r2SCAN predicts that TaMoO [Cmc2_1] has a V/N of 13.9 Å^3/atom. r2SCAN+U gives Li2Cu2MgZnCr2O8 [P2/m] a V/N of 9.2 Å^3/atom. r2SCAN predicts that Ga2SiO3 [Cmc21] has a V/N of 13.2 Å^3/atom. r2SCAN predicts that HfTi4N [C2/c] has a V/N of 15.8 Å^3/atom. r2SCAN predicts that WN2 [P-6m2] has a V/N of 9.6 Å^3/atom. In the lab, WN2 (R-3m) shows a volume of 13.18 Å³/atom (diffraction). r2SCAN gives Fe3IrCd [P-1] a V/N of 14.6 Å^3/atom. r2SCAN gives Dy2ScGe2 [P4/mbm] a V/N of 22.7 Å^3/atom. r2SCAN+rVV10 predicts that Fe2HfSe4 [R-3m] has a V/N of 22.8 Å^3/atom. r2SCAN+rVV10 gives MgFe2Se4 [P222] a V/N of 25.7 Å^3/atom. HSE06 predicts that GeO2 [Pa-3] has a V/N of 8.6 Å^3/atom. When GeO2 (P42/mnm) is measured, the volume is 9.26 Å³/atom (diffraction). r2SCAN predicts that CeCoB4 [Pbam] has a V/N of 10.0 Å^3/atom. r2SCAN+rVV10 predicts that CuPtSe2 [P4_2/mmc] has a V/N of 20.6 Å^3/atom. r2SCAN+D4 gives Ge2Sb2Po5 [P-3m1] a V/N of 32.0 Å^3/atom. r2SCAN predicts that La6Mg5Ti5O24 [P-1] has a V/N of 11.9 Å^3/atom. r2SCAN predicts that CuGe3 [Cmcm] has a V/N of 19.0 Å^3/atom. r2SCAN+rVV10 gives Sc4Se5 [C2/m] a V/N of 22.0 Å^3/atom. r2SCAN+rVV10 predicts that Hf2MoO7 [R3m] has a V/N of 15.5 Å^3/atom. optB88-vdW gives Ti2CrCoAs2 [P21/m] a V/N of 14.0 Å^3/atom. r2SCAN+rVV10 predicts that Cu2WSe4 [I-42m] has a V/N of 23.5 Å^3/atom. r2SCAN+rVV10 predicts that Mg3SiPN5 [P2_1/c] has a V/N of 10.7 Å^3/atom. r2SCAN+rVV10 predicts that ZrO(C2O4) [P-1] has a V/N of 12.4 Å^3/atom. r2SCAN predicts that MgReN3 [Cmme] has a V/N of 18.1 Å^3/atom. r2SCAN+U predicts that PrEuTiO4 [P21] has a V/N of 14.0 Å^3/atom. r2SCAN predicts that BaCr2SnS5 [P2_1/c] has a V/N of 25.1 Å^3/atom. r2SCAN+rVV10 gives CuMgMnPtSe4 [P-3m1] a V/N of 19.2 Å^3/atom. r2SCAN+rVV10 gives Sc3Se5 [P-1] a V/N of 24.6 Å^3/atom. r2SCAN gives Ba2PdMoTe4 [P21/m] a V/N of 33.9 Å^3/atom. r2SCAN predicts that CaRuSb2Te6 [Pm] has a V/N of 31.5 Å^3/atom. r2SCAN predicts that ZnGa2O2 [Pbca] has a V/N of 16.3 Å^3/atom. r2SCAN predicts that Mg2Cr5C3 [R-3m] has a V/N of 12.5 Å^3/atom. r2SCAN gives Fe3Sc5O12 [P31m] a V/N of 11.3 Å^3/atom. r2SCAN+rVV10 predicts that Y2HgS4 [I-4m2] has a V/N of 22.9 Å^3/atom.